{"compound": "In3SbSe2", "space_group": "I4/mmm, #139", "system": "+1.6% uniaxial strain parallel to [110]", "method": "MACE-MPA-0 (machine-learned potential)", "mean atomic volume [Å^3/atom]": 27.1}
{"compound": "Cs2BaMgI2Br4", "space_group": "I4/mmm, #139", "method": "HSE06 hybrid DFT", "calculated smallest valence-to-conduction band gap at the same k-point [eV]": 4.904, "mh* (harmonic average over directions) [m_0]": 1.416}
{"compound": "L12 TaCo3", "system": "under biaxial strain of +2.4% in the (111) plane", "method": "DFT (PBEsol)", "remark": "without LO-TO splitting", "maximum zone-center phonon frequency (no LO-TO splitting) [cm^-1]": 265}
{"compound": "α-PbO", "space_group": "P4/nmm", "observed": "smallest direct gap 2.84 eV (300 K, optical absorption)", "method": "HSE06 hybrid DFT", "calculated smallest valence-to-conduction band gap at the same k-point [eV]": 3.267}
{"compound": "Cr3N", "space_group": "P6322, #182", "method": "HSE12s", "mean atomic volume [Å^3/atom]": 9.5}
{"compound": "NbSnSSe3", "space_group": "P3m1, #156", "method": "r2SCAN+D3(BJ)", "ρ_calc [g/cc]": 5.794, "average nearest-neighbor distance [Å]": 2.626, "cell parameter a [Å]": 3.565, "cell length c [Å]": 12.51, "average distance from the Sn site to its 6 nearest neighbors [Å]": 2.698}
{"compound": "Ba3Mg3AsP2H3", "space_group": "R3, #146", "method": "HISS", "remark": "without LO-TO splitting", "maximum zone-center phonon frequency (no LO-TO splitting) [cm^-1]": 1002}
{"compound": "ordered Cd0.2Zn0.8S0.6Te0.4", "space_group": "Imm2, #44", "method": "HSE06 hybrid DFT", "remark": "without LO-TO splitting", "maximum zone-center phonon frequency (no LO-TO splitting) [cm^-1]": 300}
{"compound": "Be4S3O", "space_group": "P-43m", "method": "AM05", "remark": "without LO-TO splitting", "maximum zone-center phonon frequency (no LO-TO splitting) [cm^-1]": 700}
{"compound": "TiNbZn", "space_group": "Imm2, #44", "method": "MACE-MPA-0 (machine-learned potential)", "remark": "doubtful: it relaxed to a cell whose proportions differ from the given one's by over 8%", "bulk modulus [GPa]": 129}
{"compound": "Ni3V2O8", "space_group": "Cmce", "observed": "ordered moment 2.4 μB (single crystal, for Ni, 0.1 K, single-crystal neutron diffraction)", "method": "HSE06 hybrid DFT", "highest zone-center phonon frequency of the computed cell [cm^-1]": 921.9, "highest spin magnetic moment among all atomic sites [Bohr magnetons]": 1.734}
{"compound": "Ba4GeP", "space_group": "P4/mmm, #123", "method": "DFT (PBEsol)", "density of states within about 0.2 eV of the Fermi energy [states/eV per atom]": 0.742, "Hill shear modulus [GPa]": 9.92, "aggregate Young's modulus Y (VRH) [GPa]": 26.54, "elastic stiffness constant C11 [GPa]": 41.09, "elastic stiffness constant C12 [GPa]": 26.96, "elastic stiffness constant C13 [GPa]": 13.50}
{"compound": "Cu2ZnPbSe4", "space_group": "I-4, #82", "system": "4 GPa", "method": "HISS", "remark": "doubtful", "calculated smallest valence-to-conduction band gap at the same k-point [eV]": 0.620}
{"compound": "BaRuP", "space_group": "P4/nmm, #129", "method": "DFT-LDA", "density of states within about 0.2 eV of the Fermi energy [states/eV per atom]": 0.627}
{"compound": "ZrAgGa2", "space_group": "P4/mmm", "system": "at 3 GPa", "method": "DFT (PBEsol)", "remark": "without LO-TO splitting", "maximum zone-center phonon frequency (no LO-TO splitting) [cm^-1]": 235}
{"compound": "ordered K0.5Na0.5CdBi", "space_group": "P4mm, #99", "system": "lattice fixed to that of KNaMg2Bi2", "method": "PET-MAD-S 1.6 (machine-learned potential)", "min. optical phonon freq. at Γ (imag. as negative) [cm^-1]": 31.15}